hexagonal Mn3 Ni2 O8 (P6_3mc) by r2SCAN+U → atomic volume 10.1 A^3/atom
vulcanite copper(II) telluride by r2SCAN+rVV10 → atomic volume 22.7 A^3/atom [observed: volume 22.45 Å³/atom (diffraction)]
hexagonal C2 Cr1 Ti1 (P6_3/mmc) by r2SCAN → atomic volume 9.1 A^3/atom
orthorhombic Al1 Ho1 Tc1 (Imma) by r2SCAN → atomic volume 18.5 A^3/atom
orthorhombic N4 Ti6 Zn1 (Cmcm) by r2SCAN → atomic volume 11.2 A^3/atom
orthorhombic Gd1 Zn3 (Pnma) by r2SCAN → atomic volume 18.3 A^3/atom
TiSn4O10 (P-421m) by HSE06 → atomic volume 11.7 A^3/atom
monoclinic zinc phosphorus trisulfide (C2/m) by HSE06+D3 → atomic volume 18.9 A^3/atom
tetragonal Ge3 P16 Pb1 Si4 Zn8 (I-4) by r2SCANh → atomic volume 19.8 A^3/atom
Dy3Mn2Co7 (R-3m) by r2SCAN → atomic volume 15.0 A^3/atom
cubic Hf7 Li1 N8 (Fm-3m) by r2SCAN → atomic volume 11.4 A^3/atom
IrNb15N16 (Fmm2), no spin by r2SCAN → atomic volume 10.8 A^3/atom